DFT results

- AlTi [P4/nmm], (100) surface, 9.8 Å thick film: DFT-PBEsol work function 3.55 eV
- C54 Si₂Ti, (100) surface, 4.8 Å thick film: DFT-PBEsol work function 3.95 eV; vs measured: Si2Ti (Fddd): work function = 3.95 eV
- LaSn2 [Cmmm], (100) surface, 4.5 Å film: revPBE work function 2.89 eV
- TaVP2 [Imm2], (100) surface, 9.7 Å film: DFT-PBE work function 4.71 eV
- MoP [P-6m2], (11-20) surface, 4.9 Å thick film: optB86b-vdW work function 4.92 eV
- PaSb2 [P4/nmm], (100) surface, 4.3 Å film: DFT (r2SCAN) work function 4.94 eV
- C₃HfTa₂, film, in (001) orientation,, t_film ≈ 10 Å, surface ∥ parent {110}_cubic: WC work function 4.35 eV
- AgSn₂ [I4/mmm], (110) surface, 11.4 Å thick film: DFT-PBE work function 4.19 eV
- N₂RuZr [R-3m], (11-20) surface, 10.0 Å thick film: DFT-PBE work function 3.98 eV
- Ti3Al [P63/mmc], (0001) surface, 11.5 Å film: DFT (r2SCAN) work function 4.25 eV
- ordered Sc₂S₁.₅Se₁.₅, Pb_Sc defect (next to 4 S and 2 Se) in a sheet, on 1 of 8 sublattice sites: hybrid DFT (HSE06) (remark: doubtful) work function 5.92 eV
- graphite (C) [P6₃/mmc], freestanding sheet, number of layers: 3: MS2 work function 4.07 eV; vs measured: C (graphene monolayer, P63/mmc): work function = 4.4 eV (monolayer, UPS)
- AlPb [C2/m], (100) surface, 5.3 Å thick film: BLYP work function 3.19 eV
- Ta2TiC3 [Immm], (001) surface, 14.1 Å film: DFT-PBE work function 4.04 eV
- hcp Ag [P63/mmc], (0001) surface, 4.8 Å film: PW91 work function 4.54 eV; vs measured: Ag (Fm-3m): work function = 4.26 eV (flagged relatively uncertain, photoemission)
- B20 NiSi, (001) surface, 11.2 Å thick film: DFT (r2SCAN) work function 4.78 eV; vs measured: NiSi (Pnma): work function = 4.84 eV
- ε-Cu₃Sn [Pmmn], (100) surface, 8.5 Å thick film: DFT-PBEsol work function 4.67 eV
- CoNiPt [P3m1], (11-20) surface, 5.2 Å thick film: DFT-PBEsol work function 4.86 eV
- rutile O₂Ru, (100) surface, 6.7 Å thick film: DFT-PBEsol work function 5.62 eV; vs measured: O2Ru (tetragonal, P42/mnm): work function = 5.2 eV
- IrLaP [I4₁md], (110) surface, 7.3 Å thick film: optB88-vdW work function 3.69 eV
- CoTi [Pm-3m], (110) surface, 8.3 Å thick film: DFT-PBEsol work function 4.15 eV
- CuO [P42/mmc], (101) surface, 10.3 Å film: PBE+D3(BJ) work function 5.46 eV; vs measured: CuO (C2/c): work function = 5.34 eV (photoelectric threshold of semiconductor, surface possibly not fully clean)
- N₂NbTi [I4₁/amd], (001) surface, 6.4 Å thick film: DFT (r2SCAN) work function 2.68 eV
- CoGeNiSi [Pmm2], (110) surface, 4.4 Å thick film: DFT-PBEsol work function 4.89 eV